{"compound": "Au6In2Si", "space_group": "R-3m, #166", "method": "r2SCAN", "states at the Fermi level [per eV per atom]": 0.31}
{"compound": "Hf5NbFe4", "space_group": "P4/mmm", "method": "r2SCAN", "calculated band gap with spin-orbit coupling [eV]": 0.00}
{"compound": "CrMoO4", "space_group": "C2/c, #15", "method": "r²SCAN+U", "electron mass (at 4° from [10−1]) [m_e]": 1.2, "electron mass (at 23° from the normal to the ab plane) [m_e]": 2.4, "electron mass (along b) [m_e]": 3.3}
{"compound": "RuPtAs6", "space_group": "C2/m, #12", "system": "99Ru Mössbauer spectrum", "method": "r2SCAN", "isomer shift against Ru metal (Ru) [mm/s]": -0.35, "quadrupole coupling (Ru) [mm/s]": -0.10, "field gradient Vzz (Ru) [×10²¹ V/m²]": -1.33, "field gradient's asymmetry (Ru)": 0.53}
{"compound": "LaPtCuAl2", "space_group": "P4/nmm", "method": "r2SCAN", "volume [Å³/atom]": 19.2}
{"compound": "SrPd5In7", "space_group": "Imm2, #44", "method": "r2SCAN", "interband ε2 (0.5 eV)": 101, "interband ε2 (0.75 eV)": 74, "interband ε2 (1 eV)": 48, "interband ε2 (1.25 eV)": 30, "interband ε2 (1.5 eV)": 24, "interband ε2 (2 eV)": 15}
{"compound": "CuCo3(PO4)4", "space_group": "Pm, #6", "method": "r²SCAN+U shifted to the HSE06 gap", "refractive index at 589 nm (at 20° from a)": 2.15, "refractive index at 589 nm (along b)": 2.66, "refractive index at 589 nm (at 22° from c)": 2.84}
{"compound": "Pd3Cu4Au4", "space_group": "Immm, #71", "method": "r2SCAN", "volume [Å³/atom]": 14.7}
{"compound": "Tl2SrO2", "space_group": "R-3m, #166", "method": "HSE06", "calculated band gap [eV]": 2.42}
{"compound": "Rh6B3As", "space_group": "P21/m", "method": "r2SCAN", "field gradient Vzz (As) [×10²¹ V/m²]": 5.62, "field gradient's asymmetry (As)": 0.71, "quadrupole coupling size (As) [MHz]": 42.3, "highest NQR line (As) [MHz]": 22.8}
{"compound": "Ag2AlSn", "space_group": "P4/mmm, #123", "method": "r2SCAN", "field gradient Vzz (Ag) [×10²¹ V/m²]": 2.68, "field gradient's asymmetry (Ag)": 0.00, "field gradient Vzz (Al) [×10²¹ V/m²]": -0.78, "field gradient's asymmetry (Al)": 0.00, "quadrupole coupling size (Al) [MHz]": 2.77, "highest NQR line (Al) [MHz]": 0.831}
{"compound": "theta-CuAl2", "space_group": "I4/mcm", "observed": "Debye temperature 402 K (single crystal, from elastic constants, pulse-echo-overlap elastic constants at 4.2 K)", "method": "r2SCAN", "remark": "metallic, and in good metals electrons carry most of the heat", "electronic thermal conductivity by Wiedemann Franz at 300 K [W/(m K)]": 130, "bulk over shear modulus": 2.62, "longitudinal sound speed [km/s]": 6.19, "transverse sound speed [km/s]": 3.11, "mean sound speed [km/s]": 3.49, "Debye temperature [K]": 427, "minimum lattice thermal conductivity [W/(m K)]": 1.2}
{"compound": "InCr5S8", "space_group": "C2/m", "method": "HSE06", "calculated band gap [eV]": 1.77}
{"compound": "HfTiIr2As2", "space_group": "Pm", "method": "r2SCAN", "volume [Å³/atom]": 18.0}
{"compound": "scheelite-type yttrium orthovanadate", "space_group": "I4_1/a, #88", "method": "r2SCAN", "mean electron mass [m_e]": 3.80}
{"compound": "Fe2CoAuN", "space_group": "P4/mmm, #123", "method": "r2SCAN", "sizes of spin moments (with spin-orbit coupling, Fe) [μB]": 2.65, "sizes of spin moments (with spin-orbit coupling, Co) [μB]": 1.58, "net spin moment (with spin-orbit coupling) [μB per formula unit]": 7.21}